First-principles data

compound, space group, system, theory, remark, result, expt.
Mo4Se7S, -, "neutral Se vacancy (site 1 of 3) in a sheet, 36-atom cell", DFT-HSE06, -, calculated largest eigenvalue gap in the neighborhood of the Fermi level 1.706 eV; calculated energy gap between occupied and unoccupied states 1.706 eV, -
GaSe, -, atomically thin sheet, revPBE+D3(BJ), -, calculated largest eigenvalue gap in the neighborhood of the Fermi level 2.238 eV; calculated energy gap between occupied and unoccupied states 2.238 eV, -
MoSSe, P-3m1, "Te substituting for S, 1 in 8", GFN1-xTB (tight binding), doubtful: it relaxed to a cell whose proportions differ from the given one's by over 8%, calculated largest eigenvalue gap in the neighborhood of the Fermi level 0.877 eV; calculated energy gap between occupied and unoccupied states 0.877 eV, "MoSSe (P3m1): optical gap 1.78 eV (film, 1 layer, 0 K, photoluminescence of the neutral exciton)"
WMoS2Se2, P-6m2, "V substituting for Mo, 1 in 4", rSCAN, -, calculated largest eigenvalue gap in the neighborhood of the Fermi level 0.785 eV; calculated energy gap between occupied and unoccupied states 0.000 eV, "WMoS2Se2 (alloy, P63/mmc): optical gap 1.74 eV (nanostructure, UV-Vis absorbance)"
monoclinic ordered Sc₀.₆Al₀.₄N, C2/m, -, DFT (LDA), -, calculated largest eigenvalue gap in the neighborhood of the Fermi level 0.364 eV; calculated energy gap between occupied and unoccupied states 0.364 eV, -
tetragonal LiBSiO₄, I4̄, "Sn_B defect, substituted fraction x = 1/5", PBE0, -, calculated largest eigenvalue gap in the neighborhood of the Fermi level 3.924 eV; calculated energy gap between occupied and unoccupied states 2.030 eV; net μ_spin per cell 1 μB; maximum atom-resolved spin moment 0.295 μB, -
tetragonal BN, I4̄m2, "Si_B defect, biaxial ε∥ = -2% on (001), 25% Si", DFT-r2SCAN, -, calculated largest eigenvalue gap in the neighborhood of the Fermi level 3.499 eV; calculated energy gap between occupied and unoccupied states 0.000 eV, "undoped BN (hexagonal, P63/mmc): band gap 6.4 eV (approximate)"
monoclinic Ga₄Al₄P₅As₃, Cm, -, DFT-PBEsol, -, calculated largest eigenvalue gap in the neighborhood of the Fermi level 1.183 eV; calculated energy gap between occupied and unoccupied states 1.183 eV, -
ordered AlTe₀.₅Se₀.₅, -, "I_Te defect in a sheet, substituted fraction x = 1/9", DFT-HSE06, -, calculated largest eigenvalue gap in the neighborhood of the Fermi level 1.994 eV; calculated energy gap between occupied and unoccupied states 0.111 eV; net μ_spin per cell 1 μB; maximum atom-resolved spin moment 0.010 μB, -
monoclinic HfTiSn₂S₈, C2/m, -, LAK, -, calculated largest eigenvalue gap in the neighborhood of the Fermi level 0.756 eV; calculated energy gap between occupied and unoccupied states 0.756 eV, -
monoclinic In₄AlP₄As, Cm, -, DFT-PBEsol, -, calculated largest eigenvalue gap in the neighborhood of the Fermi level 0.502 eV; calculated energy gap between occupied and unoccupied states 0.502 eV, -
rhombohedral ScIn₃O₆, R3, -, DFT-PBEsol, -, calculated largest eigenvalue gap in the neighborhood of the Fermi level 2.112 eV; calculated energy gap between occupied and unoccupied states 2.112 eV, -
monoclinic SnGe₃Si₂N₈, Pm, "O_N defect (site 7 of 8), substituted fraction x = 1/16", DFT-r2SCAN, -, calculated largest eigenvalue gap in the neighborhood of the Fermi level 1.881 eV; calculated energy gap between occupied and unoccupied states 0.000 eV, -
monoclinic LuScSi₂O₇, C2, "V_O× defect (site 3 of 4), periodic cell with 33 atoms", DFT-PBE, -, calculated largest eigenvalue gap in the neighborhood of the Fermi level 3.731 eV; calculated energy gap between occupied and unoccupied states 3.731 eV, -
MoSeTe, P-6m2, -, DFT-HSE06, -, calculated largest eigenvalue gap in the neighborhood of the Fermi level 0.754 eV; calculated energy gap between occupied and unoccupied states 0.754 eV, -
hexagonal La2O3, P-3m1, "neutral La vacancy, 30-atom cell", DFT-PBE, -, calculated largest eigenvalue gap in the neighborhood of the Fermi level 3.982 eV; calculated energy gap between occupied and unoccupied states 0.000 eV, undoped La2O3 (P-3m1): band gap 5.5 eV (optical edge)